r²SCAN+U predicts that Al1 Co5 O8 (space group R-3m) (remark: without LO-TO splitting) has a highest zone-center phonon of 730 cm⁻¹.
r2SCAN predicts that Cl1 Lu1 O4 W1 (space group P-1) has a vibrational free energy (50 K) of 62 meV/atom, a vibrational free energy (100 K) of 59 meV/atom, a vibrational free energy (200 K) of 45 meV/atom, a vibrational free energy (298 K) of 23 meV/atom, a vibrational free energy (600 K) of -82 meV/atom and a vibrational free energy (1000 K) of -276 meV/atom.
r²SCAN+rVV10 and HSE06 predicts that Br6 Eu4 O1 (space group P63mc) has a highest polar longitudinal frequency of 379 cm-1.
r2SCAN predicts that TaAs (space group I41md) (at 300 K) has a median free path (heat carriers) of 140 nm, a median speed (heat carriers) of 2.7 km/s and a median lifetime (heat carriers) of 51 ps.
HSE06 + SOC gives electrons in Na2ZnGeO4 (space group Pc) a highest power factor over relaxation time (300 K) of 2.6 ×10¹⁰ W/(m K² s), a highest power factor over relaxation time (600 K) of 7.2 ×10¹⁰ W/(m K² s) and a highest power factor over relaxation time (900 K) of 13 ×10¹⁰ W/(m K² s).
r2SCAN gives Cu3 In3 O8 (space group P21/c) (at 600 K) a median free path (heat carriers) of 32 nm, a median speed (heat carriers) of 2.8 km/s and a median lifetime (heat carriers) of 9.0 ps.
r²SCAN + SOC gives electrons in La6UO12 (space group R-3) (remark: The electrons are so heavy that they may hop rather than move in bands, which the calculation assumes) a highest power factor over relaxation time (300 K) of 0.27 ×10¹⁰ W/(m K² s), a highest power factor over relaxation time (600 K) of 0.14 ×10¹⁰ W/(m K² s) and a highest power factor over relaxation time (900 K) of 0.094 ×10¹⁰ W/(m K² s).
r²SCAN+U predicts that F6 Fe1 In1 (space group R-3) has a mean on site force constant (Fe) of 334 N/m, a mean on site force constant (In) of 335 N/m and a mean on site force constant (F) of 127 N/m.
r²SCAN+rVV10 gives Rb2SiAs2 (space group Ibam) (at 600 K) a frequency below which heat is carried in 100 nm grains (50%) of 37 cm-1 and a frequency below which heat is carried in 100 nm grains (90%) of 183 cm-1.
r²SCAN+rVV10 gives Cd3 Mg1 Te4 (space group I-42m) a mean phonon frequency (Mg) of 229 cm-1, a mean phonon frequency (Cd) of 95 cm-1 and a mean phonon frequency (Te) of 104 cm-1.
r²SCAN+rVV10 predicts that Au1 P1 Sr2 (space group P21/m) (at 300 K) has a lattice thermal conductivity of 2.0 W/(m K), an isotopically pure lattice thermal conductivity of 2.0 W/(m K), a lattice thermal conductivity in 100 nm grains of 1.3 W/(m K), a lattice thermal diffusivity of 1.4 mm²/s, an isochoric heat capacity of 1.46 MJ/(m³ K) and a heat capacity weighted anharmonic linewidth percent of frequency of 2.0.
HSE06 gives CuAu-ordered GaAlN2 an electronic permittivity of 4.66, a refractive index of 2.16, a birefringence of 0.004, a reflectance below the gap of 0.134 and an electronic polarisability of 5.71 Å³ per formula unit. Experiment gives Al0.5Ga0.5N (alloy, P63mc) an electronic permittivity of 4.4 (film, in the basal plane, infrared ellipsometry).